Computed values

Ti2NAs (space group R3m) / DFT (PBEsol) / elastic constant C<sub>13</sub> 135.0 GPa / elastic constant C<sub>33</sub> 356.7 GPa / elastic constant C<sub>44</sub> 158.1 GPa / Poisson's ratio from the Hill-averaged bulk and shear moduli 0.234 / longitudinal sound velocity v<sub>l</sub> (polycrystalline) 7.684 km s⁻¹ / polycrystalline shear wave velocity 4.527 km s⁻¹
kesterite-type Cu₂ZnGeS₄ / vdW-DF2 / calculated max. energy gap near E<sub>F</sub> 0.639 eV / calculated HOMO-LUMO gap 0.639 eV; vs measured: band gap 2.25 eV (single crystal, spectroscopic ellipsometry at room temperature)
orthorhombic Ta₂WVS₈ (space group Pmm2) / rVV10 / DOS within ~0.4 eV of E<sub>F</sub> 0.425 states/eV per atom / spin polarization around the Fermi energy -13.29 % / largest on-site spin moment 1.097 Bohr magnetons
Zr-Mo-Rh compound Zr<sub>2</sub>MoRh (space group Fm-3m), neutral zirconium antisite on the rhodium site (Zr<sub>Rh</sub>), 32-site supercell, all Δμ = 0 relative to the elemental phases / r2SCAN meta-GGA / formation energy 1.99 eV
diamond cubic Sn, lutetium at a substitutional site (Lu<sub>Sn</sub>), 1/32 substitution / r2SCAN meta-GGA / a-axis lattice constant 6.594 Å / average nearest-neighbor distance at the 4-coordinate dopant site 2.952 Å / per-atom volume change ΔV/V<sub>0</sub> 1.230 %
LaIn3Bi2 (space group C2/c) / r2SCAN meta-GGA / volume 29.5 Å³/atom
Sc<sub>2</sub>ZnN (scandium zinc nitride) (space group Cmcm), (0 0 1) surface plane, 8.8 Å slab / DFT (PBEsol) / DOS within ~0.2 eV of E<sub>F</sub> 0.694 states/eV per atom
1T-SiTe2 (space group P-3m1), Re substituting for Si, 1 in 9 / HSE06 hybrid DFT (remark: doubtful: it includes the strain energy of another functional's geometry) / substitution energy E<sub>sub</sub> 0.00 eV
V-Rh-Pt compound V<sub>5</sub>RhPt<sub>4</sub> (space group P4/mmm), (1 1 0) surface plane, 7.6 Å slab / DFT (PBEsol) / surface energy 3.02 J m⁻²
AuCu3-type UAl<sub>3</sub>, (1 1 1) surface plane, 4.9 Å slab / r2SCAN meta-GGA (remark: not the ground state) / net spin moment 0.75 μB/atom
Ta-Nb compound Ta<sub>4</sub>Nb (space group I4/m), (0 0 1) surface plane, 11.5 Å slab / HISS (remark: doubtful: it includes the strain energy of another functional's geometry) / surface energy 2.69 J m⁻²
Mg-Hf compound Mg<sub>3</sub>Hf<sub>2</sub> (space group R-3m), (11-20) surface plane, 9.5 Å slab / HSE06 hybrid DFT / E<sub>vac</sub> − E<sub>F</sub> 3.35 eV
Ti-Mo compound Ti<sub>3</sub>Mo<sub>5</sub> (space group C2/m), (0 1 0) surface plane, 6.7 Å slab / HSE06 hybrid DFT / DOS within ~0.2 eV of E<sub>F</sub> 0.838 states/eV per atom
Zn<sub>2</sub>SeTe (space group P3m1), tellurium-site bismuth (Bi<sub>Te</sub>) (site 4 of 4), 1/12 substitution / HSE06 hybrid DFT (remark: doubtful: it includes the strain energy of another functional's geometry) / substitution energy E<sub>sub</sub> 2.23 eV
Y-Rh-Ga-Sn compound Y<sub>3</sub>RhGa<sub>3</sub>Sn<sub>2</sub> (space group P-62m) / PBEsol+DMFT / long-time d-shell moment in the paramagnet (maximum over sites) 0.060 Bohr magnetons / maximum short-time (τ = 0) d-shell moment 1.200 Bohr magnetons / quasiparticle mass enhancement factor m*/m<sub>b</sub> 1.026
MgTiN2 (space group R-3m), (11-20) surface, 13.5 Å film / HISS (remark: doubtful: it includes the strain energy of another functional's geometry) / surface energy 2.73 J m⁻²
Ti-Ni-Al compound Ti<sub>2</sub>NiAl (space group I4/mmm), (1 0 0) surface plane, 4.1 Å slab / HSEsol / DOS within ~0.2 eV of E<sub>F</sub> 0.689 states/eV per atom
Ni2B (space group I4/mcm), Al substituting for B, 25% Al / TPSS (remark: doubtful: the k-mesh, or the interpolation on it, may be too coarse) / DOS within ~0.4 eV of E<sub>F</sub> 0.645 states/eV per atom
Fe-Ga compound FeGa (space group R-3m), gallium-site bismuth (Bi<sub>Ga</sub>) (site 1 of 3), 1/13 substitution / SevenNet-l3i5 (machine-learned potential) / substitution energy E<sub>sub</sub> 2.31 eV
Ni5Sn (space group Cmmm), (100) surface, 3.7 Å film / PBEsol+SOC (remark: doubtful) / net spin moment 0.34 μB/atom
MnFeGe (manganese iron germanide) (space group Pmmn), (0 1 0) surface plane, 7.5 Å slab / HSE06 hybrid DFT / E<sub>vac</sub> − E<sub>F</sub> 4.45 eV
Ni<sub>2</sub>Mo<sub>3</sub>O<sub>8</sub> (nickel molybdenum oxide) (space group P6<sub>3</sub>mc), nickel-site antimony (Sb<sub>Ni</sub>) (6-fold site), 1/4 substitution / PBEsol+DMFT / long-time d-shell moment in the paramagnet (maximum over sites) 1.893 Bohr magnetons / maximum short-time (τ = 0) d-shell moment 1.936 Bohr magnetons
tetragonal TbFe₂Si₂ (space group I4/mmm) / DFT (PBEsol) (remark: not the ground state) / DOS within ~0.4 eV of E<sub>F</sub> 1.799 states/eV per atom / spin polarization around the Fermi energy -56.69 % / largest on-site spin moment 5.968 Bohr magnetons
RbTl3I4 (space group Cmmm) / HSE06 hybrid DFT / calculated max. energy gap near E<sub>F</sub> 2.845 eV / calculated HOMO-LUMO gap 2.845 eV
Hf-Pd-Cu compound Hf<sub>2</sub>PdCu<sub>2</sub> (space group P4/mbm) / SevenNet-l3i5 (machine-learned potential) (remark: doubtful: it relaxed to a cell whose proportions differ from the given one's by over 8%) / volume 16.5 Å³/atom
RhZn2Al6 (space group P-62m), (10-10) surface, 18.4 Å film / HSE06 hybrid DFT / calculated energy gap 0.00 eV
In<sub>2</sub>GaAl<sub>3</sub>As<sub>6</sub> (indium gallium aluminum arsenide) (space group P1), aluminum-site zinc (Zn<sub>Al</sub>) (site 2 of 3), 1/12 substitution / HSE06 hybrid DFT / calculated max. energy gap near E<sub>F</sub> 1.422 eV / calculated HOMO-LUMO gap 0.000 eV
La-Zn-Al compound LaZnAl (space group P4/nmm), aluminum-site gallium (Ga<sub>Al</sub>), 1/8 substitution / OFR2 / DOS within ~0.4 eV of E<sub>F</sub> 0.759 states/eV per atom
RhTeS2 (space group R-3m), (11-20) surface, 7.1 Å film / HSE06 hybrid DFT (remark: doubtful: it includes the strain energy of another functional's geometry) / surface energy 0.67 J m⁻²
FrZnBi, (11-20) film, about 9 Å thick, with As for the outermost Bi / r2SCAN meta-GGA / E<sub>vac</sub> − E<sub>VBM</sub> 3.25 eV
Ni<sub>3</sub>Cu<sub>3</sub>S<sub>8</sub> (nickel copper sulfide) (space group R-3m), copper-site lithium (Li<sub>Cu</sub>) (6-fold site), 1/6 substitution / r2SCAN meta-GGA / substitution energy E<sub>sub</sub> -0.89 eV
TiSnS4 (space group Imma) / r2SCAN meta-GGA / a-axis lattice constant 6.982 Å / unit-cell parameter b 7.333 Å / lattice parameter c 10.29 Å / mass density 3.718 g cm⁻³ / average nearest-neighbor distance 2.473 Å / minimum nearest-neighbour distance 2.438 Å